| Formula | Space group | Case | Method | Remark | Result | measured |
|---|---|---|---|---|---|---|
| rock-salt InTe | - | - | WC | - | N(E) within ~0.4 eV of E_F 0.456 states/eV per atom | - |
| BaPtAl6 | P4/mmm | - | DFT (PBEsol) | - | N(E) within ~0.4 eV of E_F 0.310 states/eV per atom | - |
| L12 Fe3Ga | - | Zn_Fe center, substituted fraction x = 1/24 | HSE12 | - | N(E) within ~0.4 eV of E_F 0.294 states/eV per atom; spin polarization ratio near the Fermi energy -12.38 %; M_tot per cell 65.06 Bohr magnetons; largest atomic spin magnetic moment 3.141 Bohr magnetons | - |
| WTi3O8 | Pmm2 | - | DFT (r2SCAN) | - | N(E) within ~0.4 eV of E_F 0.351 states/eV per atom; spin polarization ratio near the Fermi energy 38.06 %; largest atomic spin magnetic moment 0.536 Bohr magnetons | - |
| SrFe2OS2 | Pmmn | - | MGGAC | not the ground state | N(E) within ~0.4 eV of E_F 0.280 states/eV per atom; spin polarization ratio near the Fermi energy -99.98 %; largest atomic spin magnetic moment 3.555 Bohr magnetons | ordered moment = 3.31 μB (for Fe, 10 K, neutron powder diffraction) |
| YNi3Cu9 | P-1 | Pt_Cu center (next to 10 Cu, 3 Ni and 1 Y), substituted fraction x = 1/18 | DFT (PBEsol) | - | N(E) within ~0.4 eV of E_F 0.540 states/eV per atom | - |
| TaSnSe2 | P63/mmc | - | optB86b-vdW | doubtful | N(E) within ~0.4 eV of E_F 0.414 states/eV per atom | - |
| Si4C | Imm2 | Cu_i× center, simulation box of 30 atoms | DFT (PBEsol) | - | N(E) within ~0.4 eV of E_F 0.142 states/eV per atom | - |
| TiNb3C2N2 | R3m | V_Ti× center, simulation box of 32 atoms | TASK | - | N(E) within ~0.4 eV of E_F 0.296 states/eV per atom | - |
| Cu2SiTe4 | I-42m | - | hybrid DFT (HSE06) | - | N(E) within ~0.4 eV of E_F 0.511 states/eV per atom | - |
| Y2Ir2O7 | Fd-3m | - | r²SCAN+SOC | - | N(E) within ~0.4 eV of E_F 0.394 states/eV per atom | - |
| ZrTi2TaN4 | P2/m | C_N center (next to 2 Ta, 3 Ti and 1 Zr), substituted fraction x = 1/16 | DFT (PBEsol) | - | N(E) within ~0.4 eV of E_F 0.381 states/eV per atom | - |
| Y5PdAl4 | P4/mmm | Y_Al× center (8-fold site), simulation box of 40 atoms | DFT (PBEsol) | - | N(E) within ~0.4 eV of E_F 0.654 states/eV per atom | - |
| ZrGaAl2 | I4/mmm | - | PBEsol+SOC | - | N(E) within ~0.4 eV of E_F 0.331 states/eV per atom | - |
| ScNi4Ga | F-43m | - | hybrid DFT (HSE06) | - | N(E) within ~0.4 eV of E_F 0.502 states/eV per atom | - |
| Zr5AlSn2 | C2/c | Sn_Zr× center (15-fold site), simulation box of 32 atoms | DFT (PBEsol) | - | N(E) within ~0.4 eV of E_F 0.846 states/eV per atom | - |
| ZrMoAl6 | P4/mmm | Nb_Zr center, substituted fraction x = 1/4 | DFT (r2SCAN) | - | N(E) within ~0.4 eV of E_F 0.320 states/eV per atom | - |
| WSi4C5 | P3m1 | Ge_Si center (site 2 of 4), substituted fraction x = 1/16 | hybrid DFT (HSE06) | - | N(E) within ~0.4 eV of E_F 0.136 states/eV per atom | - |
| δ-AuSn | - | Ag_Au center, 6.25% Ag doping | hybrid DFT (HSE06) | - | N(E) within ~0.4 eV of E_F 0.290 states/eV per atom | - |
| Co8Pt3 | C2/m | - | r²SCAN+rVV10 | - | N(E) within ~0.4 eV of E_F 0.836 states/eV per atom; spin polarization ratio near the Fermi energy -70.28 %; largest atomic spin magnetic moment 2.064 Bohr magnetons | - |
| NbCo2Cu | Fm-3m | Ag_Cu center, substituted fraction x = 1/8 | HLE17 | - | N(E) within ~0.4 eV of E_F 0.617 states/eV per atom | - |
| KNi2Se2 | I4/mmm | - | MS1 | - | N(E) within ~0.4 eV of E_F 1.041 states/eV per atom | - |
| SrLa3Au4 | P4/mmm | neutral La vacancy (site 3 of 3), 32-atom cell | DFT (r2SCAN) | - | N(E) within ~0.4 eV of E_F 0.759 states/eV per atom | - |
| NaReF6 | Fm-3m | W_Re center, substituted fraction x = 1/4 | DFT (r2SCAN) | doubtful: the run may have ended in a false, metastable or unconverged electronic or spin state | N(E) within ~0.4 eV of E_F 0.498 states/eV per atom; spin polarization ratio near the Fermi energy 90.63 %; largest atomic spin magnetic moment 1.246 Bohr magnetons | - |